| formula | symmetry | case | measured | method | remark | enthalpy of formation [eV per atom] |
|---|---|---|---|---|---|---|
| Mg7ScRh2Ag6 | I4mm | - | - | HSE06 | - | -0.40 |
| triclinic AsNb₂P₇Ta₂ | P1 | - | - | PBEsol | - | -0.76 |
| HfZrIr4 | F-43m | - | - | HSE06 | - | -0.75 |
| tetragonal CdCsLiTe₂ | I-4m2 | - | - | PET-OMat-S (machine-learned potential) | - | -0.92 |
| orthorhombic Ag₂Cs₂MgS₄Zn | C222 | - | - | HSE06 | - | -1.00 |
| monoclinic As₂Bi₄Po₆Se₃ | C2/m | - | - | SCAN+rVV10 | doubtful: it includes the strain energy of another functional's geometry | -0.05 |
| tetragonal FeHf₂PtSb₂ | I-42d | - | - | LDA | - | -0.76 |
| monoclinic Hf₂S₁₀Sn₂Zr | Cm | free-standing 2D crystal, 1 layer | - | r2SCAN+rVV10 | - | -1.26 |
| orthorhombic BaSe₂Zn | Pnma | - | - | PBEsol | - | -1.33 |
| tetragonal Ag₂BaGeSe₄ | I-42m | - | - | SevenNet-l3i5 (machine-learned potential) | - | -0.73 |
| tetragonal ordered Sr₃In₀.₅Al₀.₅ | I4/mmm | - | - | rMS-RPBEl | doubtful: it includes the strain energy of another functional's geometry | -0.12 |
| TiSnS3Se | Cm | sheet, 1 layer | - | r²SCAN | doubtful: it includes the strain energy of another functional's geometry | -0.90 |
| monoclinic Br₂HSr | Pm | - | - | LDA | doubtful: it includes the strain energy of another functional's geometry | -1.85 |
| rhombohedral Cu₃Pt₃Ti₂ | R32 | - | - | r²SCAN | - | -0.60 |
| hexagonal FeHf₂Mn₃ | P6₃/mmc | - | - | r²SCAN | - | -0.10 |
| rhombohedral CaIMgSb | R-3m | free-standing 2D crystal, 1 layer | - | rVV10 | - | -1.15 |
| rhombohedral KNbO₃ | R-3 | - | KNbO3 (orthorhombic perovskite, Amm2): formation enthalpy = -1336 kJ/mol, or -2.769 eV/atom (powder, 298 K, oxide melt solution calorimetry with thermochemical cycle) | SevenNet-0 (machine-learned potential) | - | -2.46 |
| orthorhombic AgAsCs₂ | Cmcm | - | - | PET-MAD-S 1.6 (machine-learned potential) | - | -0.48 |
| monoclinic AlCu₃Pt₄ | C2/m | - | - | PET-OMat-S (machine-learned potential) | - | -0.44 |
| hexagonal LuO₆ScY₂ | P-6m2 | - | - | HSE06 | - | -3.67 |
| triclinic Al₂O₁₁Si₃Sn | P1 | - | - | rev-vdW-DF2 | - | -2.71 |
| Y2ZnIn | Fm-3m | - | - | r²SCAN | - | -0.52 |
| tetragonal Al₂AuCu₃ | I4₁/amd | - | - | r2SCAN+rVV10 | - | -0.24 |
| monoclinic C₄MoTi₂W | C2/m | - | - | SevenNet-l3i5 (machine-learned potential) | - | -0.49 |
| triclinic Ca₆IrPd₃Sr₄ | P1 | - | - | r2SCAN+D3(BJ)+SOC | doubtful: it includes the strain energy of another functional's geometry | -0.37 |
| monoclinic AgAuBa₄F₂O₄ | C2/m | - | - | PBEsol | - | -2.32 |
| rhombohedral MgO₈V₂Zn₃ | R-3m | - | - | PBEsol | - | -2.02 |
| monoclinic BiSbSeTe₂ | Cm | free-standing 2D crystal, 1 layer | - | r2SCAN+D4 | doubtful: it includes the strain energy of another functional's geometry | -0.23 |
| CaRh2Al2 | P4/nmm | - | - | PBEsol | - | -0.75 |
| monoclinic CdCu₂GeSSe₃ | Cm | - | - | HSE06 | - | -0.49 |
| monoclinic O₃SrTi | P2₁/m | - | O3SrTi (Pm-3m): formation enthalpy = -1672.4 kJ/mol (298 K) | r²SCAN | - | -3.41 |
| orthorhombic InO₄W | Pmmm | - | - | PBEsol | - | -1.79 |